formula & symmetry & system & measured & functional & remark & result \\
\hline
Mg₃ZnO₄ & No. 123 & ε_[100] = -1.5%, uniaxial & - & PET-MAD-S 1.6 (machine-learned potential) & - & cell volume per atom 9.3 Å³ per atom \\
wurtzite InAs & P63mc & +1.6% uniaxial strain along [0001] & InAs (P63mc): highest zone-centre phonon 217.2 cm⁻¹ (nanostructure, 78 K, Raman scattering) & GFN1-xTB (tight binding) & without LO-TO splitting & maximum zone-center phonon frequency (no LO-TO splitting) 230 cm⁻¹ \\
yttrium niobate (YNbO₄) & No. 13 & pressurized to 2.5 GPa & YNbO4 (C2/c) at ambient pressure: volume 12.36 Å³/atom (diffraction) & AM05 & - & cell volume per atom 11.9 Å³ per atom \\
Ti₂Cu₂InGa & No. 187 & in the unit cell of Ti₂Pd₂InGa & - & OFR2 & - & theoretical band gap 0.00 eV \\
CaFeBiHfO6 & R3 & - & - & WC & not the ground state & cell volume per atom 13.2 Å³ per atom \\
RaAu₂F₆ & No. 71 & - & - & DFT (PBEsol) & - & cell volume per atom 18.0 Å³ per atom \\
Cs₂ZnF₄ & No. 139 & - & - & DFT (PBEsol) & - & orientationally averaged refractive index in the long-wavelength limit 1.606; birefringence (ne − no) -0.011 \\
MgVO3 & Cmcm & -0.8% biaxial strain in the (100) plane & - & PBEsol+U & - & magnetic moment per atom 0.20 μB per atom \\
Li₃HF₂ & No. 164 & - & - & rev-vdW-DF2 & - & theoretical band gap 5.40 eV \\
MgCdZn2S4 & I-42m & -1.5% uniaxial strain along [110] & - & PET-OMAD-S+D3(BJ) (machine-learned potential) & - & energy relative to the unstrained structure 1.050 meV atom⁻¹; uniaxial stress (tension positive) -1.073 GPa \\
Ta₂AlCo₅ & No. 21 & - & - & r2SCAN meta-GGA & - & maximum distance from Al to its first-shell neighbors 2.755 Å \\
Ti₂Pt₂GeSn & No. 160 & - & - & B3LYP & - & theoretical band gap 1.87 eV \\
RbKS & P42/mmc & - & - & r2SCAN meta-GGA & without LO-TO splitting & maximum zone-center phonon frequency (no LO-TO splitting) 185 cm⁻¹ \\
Ba₂MgS₂Br₂ & No. 139 & biaxial ε∥ = +1%, (100) plane & - & HSE06 hybrid DFT & - & theoretical lowest direct band-gap energy E_dir 3.747 eV \\
Ba₃SrNb₂O₉ & No. 164 & biaxial ε∥ = +2.4%, (0001) plane & - & r2SCAN meta-GGA & - & theoretical band gap 3.24 eV \\
KCuS & P63/mmc & - & - & MACE-MPA-0 (machine-learned potential) & - & lowest zone-center optical phonon frequency (negative if imaginary) 55.91 cm⁻¹ \\
IrPd7 & Fm-3m & - & - & PET-MAD-S 1.6 (machine-learned potential) & - & polycrystalline longitudinal elastic wave velocity vl 4.728 km/s; speed of sound (shear waves, polycrystal) 2.215 km/s; ΘD (elastic) 302.9 K \\
MoZrSnSe6 & R3 & - & - & PET-MAD-S 1.6 (machine-learned potential) & doubtful: it includes the strain energy of another functional's geometry & ΔHf -0.73 eV per atom \\
rhodium(III) bromide (RhBr₃) & No. 12 & - & - & HSEsol & - & theoretical band gap 2.54 eV \\
Cd₄S₂SeTe & No. 121 & - & - & Stillinger-Weber (force field) & without LO-TO splitting & maximum zone-center phonon frequency (no LO-TO splitting) 365 cm⁻¹ \\
LaY₂LuO₆ & No. 156 & - & - & DFT (PBEsol) & - & stiffness matrix element C13 101.0 GPa; stiffness matrix element C33 168.4 GPa; stiffness matrix element C44 80.28 GPa; polycrystalline Poisson's ratio ν (Hill average) 0.370; polycrystalline longitudinal elastic wave velocity vl 5.305 km/s; speed of sound (shear waves, polycrystal) 2.408 km/s \\
TiNbCN & I-4m2 & - & TiNbCN (alloy, Fm-3m): Young's modulus 460 GPa (sound velocity) & PET-MAD-S 1.6 (machine-learned potential) & - & G_VRH 160.0 GPa; polycrystalline Young's modulus (Hill) 399.1 GPa; stiffness matrix element C11 567.6 GPa; stiffness matrix element C12 109.3 GPa; stiffness matrix element C13 110.0 GPa; stiffness matrix element C33 573.1 GPa \\
potassium bismuth sulfide (KBiS₂) & No. 160 & pressurized to 3 GPa & KBiS2 (alloy, Fm-3m) at ambient pressure: band gap 1.23 eV (diffuse reflectance) & GW (G₀W₀@r2SCAN) & - & theoretical lowest direct band-gap energy E_dir 2.613 eV \\
plattnerite (lead dioxide) & - & - & volume 13.88 Å³/atom (diffraction) & r2SCAN+rVV10 & - & cell volume per atom 14.2 Å³ per atom \\
gallium trichloride (GaCl₃) & No. 2 & pressurized to 1.5 GPa & - & rVV10 & - & lowest zone-center optical phonon frequency (negative if imaginary) 52.46 cm⁻¹ \\
Be₂HgZnS₄ & No. 160 & - & - & HSE06 hybrid DFT & - & theoretical lowest direct band-gap energy E_dir 2.128 eV \\
K3In2Cl5 & I4/mmm & - & - & PET-OMat-S (machine-learned potential) & - & bulk elastic modulus 16 GPa \\
YTiAl & No. 129 & - & - & r2SCAN meta-GGA & - & cell volume per atom 22.8 Å³ per atom \\
RbScO₂ & No. 194 & pressurized to 4.5 GPa & - & r2SCAN meta-GGA & - & theoretical lowest direct band-gap energy E_dir 4.481 eV \\
HfTiGe₄ & No. 38 & biaxial ε∥ = +1.2%, (001) plane & - & r2SCAN meta-GGA & - & cell volume per atom 17.2 Å³ per atom \\
Hf₅Cd & No. 123 & ε_[100] = +1%, uniaxial & - & r2SCAN+SOC & - & near-Fermi-level density of states (DOS, window half-width ≈ 0.2 eV) 1.100 states/eV per atom; energy relative to the unstrained structure 0.763 meV atom⁻¹; uniaxial stress (tension positive) 1.063 GPa \\
FeCo₄Pd & No. 10 & - & - & PET-OMat-S (machine-learned potential) & - & lowest zone-center optical phonon frequency (negative if imaginary) 100.5 cm⁻¹ \\